DFT results

Q: What does GGA-PBEsol give for NaLi₃Nb₄N₈ (No. 166)?
A: The atomic volume is 10.7 Å3/atom.

Task: estimate the GGA-PBEsol result for InAlO₃ (No. 167).
Answer: crystal density 6.331 g/cm^3, mean nearest-neighbour (NN) spacing 1.943 angstrom, length of lattice vector a 5.182 angstrom, unit-cell edge length c 12.84 angstrom and average distance d_avg from In to the 3 nearest atoms 2.070 angstrom

Q: What does MACE-MPA-0 (machine-learned potential) give for Sb_Sn (site 2 of 2) in HfTiSn₂S₈ (No. 1) (1 in 4) (remark: doubtful: it includes the strain energy of another functional's geometry)?
A: The ΔE_sub is 0.55 eV.

Q: What does GGA-PBEsol give for Sb substituting for Te in PtTe (R-3m) (under +1% of biaxial strain in the (0001) plane, 1 in 14)?
A: The average DOS within approximately ±0.4 eV of the Fermi level is 0.450 states/eV per atom.

Q: What does r2SCAN meta-GGA give for NiPt₇GeSi₇ (No. 6)?
A: The atomic volume is 14.9 Å3/atom.

Q: What does GGA-PBEsol give for the (100) surface of ordered InP₀.₈Sb₀.₂ (No. 119) (4.3 Å film)?
A: The mean nearest-neighbour (NN) spacing is 2.513 angstrom, the geometric slab thickness excluding atomic radii is 4.149 angstrom and the shortest interatomic contact is 2.476 angstrom.

Task: estimate the DFT-LDA result for Ag_Al⁰ in AgAl (No. 166) (32-atom cell, Ag-rich).
Answer: E_f -0.25 eV

Task: estimate the GGA-PBEsol result for Si_Al (site 2 of 2) in GaAlO₃ (No. 146) (1 in 8).
Answer: ΔE_sub 3.07 eV

Q: What does GGA-PBEsol give for the (110) surface of Ru₂HgSi (No. 123) (8.3 Å film)?
A: The work function Φ is 4.83 eV.

Task: estimate the DFT-LDA result for Si_As in CuAu-type In₀.₅Ga₀.₅As (1 in 16).
Answer: calculated highest occupied to lowest unoccupied eigenvalue gap 0.000 eV

Task: estimate the GGA-PBE result for V_Ca⁰ in CaS (No. 166) (under +1.2% of biaxial strain in the (111) plane, 32-atom cell).
Answer: average outward displacement of the defect's nearest neighbors 0.094 angstrom and maximum host-atom displacement 0.094 angstrom

Task: estimate the GGA-PBE result for TiO₂-II (No. 60).
Answer: atomic volume 10.5 Å3/atom
In the lab, TiO2 (P42/mnm) shows a volume of 10.41 Å³/atom (diffraction).

Q: What does GGA-PBEsol give for the (112̄0) surface of ordered In₀.₂Ga₀.₈Sb (No. 160) (8.8 Å film)?
A: The calculated smallest direct gap is 0.905 eV.

Q: What does LAK give for an isolated sheet of WSeS (No. 164) (1 layer)?
A: The calculated energy band gap is 2.00 eV.
Experiment gives WSeS (P3m1) an optical gap of 1.89 eV (film, 1 layer, 4 K, reflectance contrast and photoluminescence).

Task: estimate the GGA-PBE result for the (112̄0) surface of LiBaBi (No. 187) (4.9 Å film) (remark: doubtful: it includes the strain energy of another functional's geometry).
Answer: surface energy per unit area 0.52 J m⁻²

Task: estimate the GGA-PBEsol result for Ba₂FeNbO₆ (No. 123) (remark: not the ground state).
Answer: average DOS within approximately ±0.4 eV of the Fermi level 0.229 states/eV per atom, spin polarisation near the Fermi level -38.38 % and largest on-site spin moment 3.299 μ_B

Q: What does DFT-LDA give for a film, in (110) orientation, of BPC₂ (about 11 Å thick ({112} on the underlying tetragonal axes), with Al for the outermost B)?
A: The calculated energy band gap is 0.00 eV.

Q: What does PBE+U give for N_O in ordered Mg₀.₅Zn₀.₅O (No. 166) (under -3% of biaxial strain in the (0001) plane ({111} on the underlying cubic axes), 1 in 14)?
A: The cell spin magnetic moment is 1 μ_B and the largest on-site spin moment is 0.419 μ_B.

Q: What does PET-OMat-S+D3(BJ) (machine-learned potential) give for Ga_In⁰ (site 1 of 3) in In₃Ga₃PAs₅ (No. 156) (36-atom cell, from the pure elements)?
A: The E_f is -0.37 eV.

Q: What does PBE0@PBE give for B₂AlN₃ (No. 119)?
A: The calculated smallest direct gap is 5.668 eV.

Task: estimate the rVV10 result for Sb_Ge⁰ (site 1 of 2) in GaGe₂SbTe₅ (No. 156) (36-atom cell).
Answer: average DOS within approximately ±0.4 eV of the Fermi level 0.359 states/eV per atom

Q: What does HSE06@PBE give for the (100) surface of Cd₃STe₂ (No. 119) (9.1 Å film)?
A: The calculated energy band gap is 1.82 eV.

Q: What does HSE06@PBE give for the (11-20) surface of Al2O3 (R3m) (7.6 Å film)?
A: The IP is 8.04 eV.

Task: estimate the HSE06 hybrid DFT result for HfZrSe₂Te₂ (No. 10).
Answer: calculated energy band gap 0.00 eV

Task: estimate the GGA-PBE result for V_N⁰ in alpha-GaN (36-atom cell).
Answer: average outward displacement of the defect's nearest neighbors -0.046 angstrom and maximum host-atom displacement 0.049 angstrom

Task: estimate the GGA-PBEsol result for Sᵢ⁰ in MgCdZn₂S₄ (No. 156) (under +1.5% of biaxial strain in the (0001) plane, 32-atom cell, from the pure elements).
Answer: E_f 1.49 eV

Q: What does MACE-MPA-0 (machine-learned potential) give for PaPt3 (P63/mmc)?
A: The formation enthalpy is -1.05 eV per atom.

Task: estimate the HSE06@PBE result for the (100) surface of GeSiO4 (Pmn21) (4.2 Å film).
Answer: calculated smallest direct gap 2.071 eV

Q: What does GGA-PBE give for Ga_Hf in GeHfO₄ (No. 216) (1 in 4) (remark: doubtful: it includes the strain energy of another functional's geometry)?
A: The ΔE_sub is 7.39 eV.

Q: What does GGA-PBE give for Sc₃InO₆ (No. 146)?
A: The formation enthalpy is -3.00 eV per atom.

Task: estimate the r2SCAN meta-GGA result for the (010) surface of VWSi₄ (No. 65) (15.6 Å film).
Answer: mean nearest-neighbour (NN) spacing 2.524 angstrom, geometric slab thickness excluding atomic radii 14.04 angstrom and shortest interatomic contact 2.470 angstrom

Q: What does rev-vdW-DF2 give for an isolated sheet of hexagonal graphite (C) (3 layers) (remark: doubtful)?
A: The work function Φ is 4.45 eV.
Measurements on C (graphene, P63/mmc) find a work function of 4.39 eV (monolayer, threshold X-PEEM).